DFT results

With r2SCAN+SOC, we obtain for stannic oxide (P21, monoclinic) a volume of 22.2 Å³ per atom. Experimentally, SnO2 (P42/mnm) has a volume of 11.97 Å³/atom (diffraction).
With PET-OMat-S (machine-learned potential), we obtain for Cs3WO3F3 (R3, rhombohedral) an elastic constant C44 of 12.29 GPa, a highest zone-centre vibration of the computed cell of 847.8 cm⁻¹, a Poisson's ratio (Hill average) of 0.340, a longitudinal speed of sound in a polycrystal of 2.842 km/s, a transverse speed of sound in a polycrystal of 1.399 km/s and an elastic Debye temperature of 165.0 K.